{"formula": "Zn4O3S", "sg": "I-42m, No. 121", "case": "uniaxial strain ∥ [110]: +1.6%, transverse dimensions constant", "xc": "PBEsol", "hole mass (harmonic mean over directions) [m_e]": 0.347, "energy relative to the unstrained cell [meV/atom]": 1.837, "uniaxial stress, positive in tension [GPa]": 2.969}
{"formula": "U2PN2", "sg": "P-3m1, No. 164", "xc": "PBEsol", "lattice constant a [Å]": 3.736, "lattice constant c [Å]": 6.420, "density [g/cm³]": 11.45, "mean distance to the nearest neighbour [Å]": 2.341, "measured": "a = 3.803 Å (hexagonal La2O3 type)"}
{"formula": "In2Ga2S5Se", "sg": "C2", "xc": "HSE06", "remark": "doubtful: the cell isn't fully relaxed", "theoretical smallest direct gap [eV]": 1.071, "hole mass (harmonic mean over directions) [m_e]": 0.690}
{"formula": "Mg4InSe5", "sg": "I4/mmm, No. 139", "xc": "MS0", "density of states within about 0.2 eV of the Fermi level [states/eV per atom]": 0.058}
{"formula": "InPbIO6", "sg": "P312, No. 149", "xc": "LDA", "volume [Å³ per atom]": 14}
{"formula": "CTl4Cl6O", "sg": "R3m, No. 160", "xc": "rev-vdW-DF2", "theoretical smallest direct gap [eV]": 0.865}
{"formula": "Al2Te3", "sg": "Imm2", "xc": "GLLB-SC", "hole mass (harmonic mean over directions) [m_e]": 0.728}
{"formula": "TiAg", "sg": "R-3m, No. 166", "xc": "PBEsol", "density of states within about 0.2 eV of the Fermi level [states/eV per atom]": 1.297, "mean Fermi velocity [10⁵ m/s]": 3.222, "energy relative to the P4/mmm structure [meV/atom]": 69.23}
{"formula": "Hf3Ga2", "sg": "P4/mbm, No. 127", "case": "+2% biaxial strain parallel to (001)", "xc": "PBEsol", "volume [Å³ per atom]": 19}
{"formula": "Ti3NP", "sg": "I4/mcm, No. 140", "xc": "r²SCAN", "density of states within about 0.2 eV of the Fermi level [states/eV per atom]": 0.572}
{"formula": "MgCu2WN4", "sg": "I-42m", "xc": "r²SCAN", "lattice constant a [Å]": 4.636, "lattice constant c [Å]": 8.923, "density [g/cm³]": 6.776, "mean distance to the nearest neighbour [Å]": 1.932, "shortest distance from N to its first shell of neighbours [Å]": 1.879, "longest distance from N to its first shell of neighbours [Å]": 2.064}
{"formula": "strontium hafnium oxide", "sg": "Cmcm, No. 63", "xc": "HSEsol", "theoretical smallest direct gap [eV]": 4.884, "measured": "SrHfO3 (Pnma): band gap = 6.1 eV (film, spectroscopic ellipsometry)"}
{"formula": "AgAsF4", "sg": "Pmn21, No. 31", "xc": "PBEsol", "theoretical band gap [eV]": 2.1}
{"formula": "MgCdHgS3", "sg": "C2221, No. 20", "xc": "PET-MAD-S 1.6+D3(BJ) (machine-learned potential)", "shear modulus (Hill average) [GPa]": 15.03, "Young's modulus (Hill average) [GPa]": 41.58, "Poisson's ratio (Hill average)": 0.383, "longitudinal speed of sound in a polycrystal [km/s]": 4.006, "transverse speed of sound in a polycrystal [km/s]": 1.744, "elastic Debye temperature [K]": 202.6}
{"formula": "Mg3HgSSe3", "sg": "Pm, No. 6", "xc": "PBEsol", "hole mass (harmonic mean over directions) [m_e]": 0.400, "median energy of the optical transitions [eV]": 5.452}
{"formula": "Pb5ZnSe5Te", "sg": "P3, No. 143", "xc": "r²SCAN", "energy of formation [eV per atom]": -0.5}
{"formula": "NaNi2Ga", "sg": "P63/mmc, No. 194", "xc": "r²SCAN", "lowest optical phonon at the zone centre (negative if imaginary) [cm⁻¹]": 26.75}
{"formula": "Ni4IrPdGe2", "sg": "P-4m2, No. 115", "xc": "HSE06", "volume [Å³ per atom]": 12}
{"formula": "MnPt2Al", "sg": "Cmmm", "xc": "PBEsol", "remark": "not the ground state; without LO-TO splitting", "top optical phonon [cm⁻¹]": 288}
{"formula": "CrTeBr", "sg": "R3m, No. 160", "xc": "rVV10", "mean electron mass [electron masses]": 0.74}
{"formula": "BaSrCaFeO6", "sg": "P42/mmc, No. 131", "xc": "PBEsol", "density of states within about 0.4 eV of the Fermi level [states/eV per atom]": 0.490, "spin polarisation near the Fermi level [%]": -43.49, "highest zone-centre vibration of the computed cell [cm⁻¹]": 725.9, "largest spin moment on one atom [μB]": 2.209, "energy relative to the F-43m order [meV/atom]": -1.425}
{"formula": "Ru2As3N", "sg": "Pm, No. 6", "xc": "PET-MAD-S 1.6 (machine-learned potential)", "energy of formation [eV per atom]": 0.0}
{"formula": "CuSn2", "sg": "Fm-3m", "xc": "vdW-DF-C09", "remark": "doubtful", "density of states within about 0.2 eV of the Fermi level [states/eV per atom]": 0.482, "mean Fermi velocity [10⁵ m/s]": 11.05}
{"formula": "Ir2CoAl2", "sg": "I4/mmm, No. 139", "xc": "PBEsol+DMFT", "largest lasting moment of a d shell in the paramagnet [μB]": 1.808, "largest instantaneous moment of a d shell [μB]": 1.963}
{"formula": "L10 CoPt", "sg": "P4/mmm", "case": "-0.5% uniaxial strain along [001]", "xc": "PBEsol", "volume [Å³ per atom]": 13, "measured": "unstrained CoPt (P4/mmm): volume = 13.34 Å³/atom (diffraction)"}
{"formula": "MnCr3Pt12", "sg": "Im-3m, No. 229", "xc": "MACE-MPA-0 (machine-learned potential)", "shear modulus (Hill average) [GPa]": 98.77, "Young's modulus (Hill average) [GPa]": 261.4, "elastic constant C11 [GPa]": 346.4, "elastic constant C12 [GPa]": 195.8, "elastic constant C44 [GPa]": 118.5, "Poisson's ratio (Hill average)": 0.323}
{"formula": "LaTaN2O", "sg": "Fmmm, No. 69", "case": "uniaxial strain ∥ [100]: +3%, transverse dimensions constant", "xc": "SevenNet-l3i5 (machine-learned potential)", "energy relative to the unstrained cell [meV/atom]": 12.53, "uniaxial stress, positive in tension [GPa]": 9.772}
{"formula": "Cd6LaSc", "sg": "P4/mmm, No. 123", "case": "+1.6% biaxial strain parallel to (001)", "xc": "rMS-RPBEl", "density of states within about 0.2 eV of the Fermi level [states/eV per atom]": 0.396}
{"formula": "CaLaAlSn", "sg": "Amm2, No. 38", "xc": "SG4", "density of states within about 0.2 eV of the Fermi level [states/eV per atom]": 0.611, "mean Fermi velocity [10⁵ m/s]": 2.946}
{"formula": "NbW2CoAl2", "sg": "Pmma, No. 51", "xc": "AM05", "volume [Å³ per atom]": 14}
{"formula": "LiAuSe", "sg": "Cmcm, No. 63", "xc": "PBEsol", "remark": "without LO-TO splitting", "top optical phonon [cm⁻¹]": 372}
{"formula": "FeSi2", "sg": "Cmce", "case": "at 6 GPa", "xc": "r2SCAN+rVV10", "volume [Å³ per atom]": 12, "measured": "FeSi2 (Cmce) at ambient pressure: volume = 12.54 Å³/atom (diffraction)"}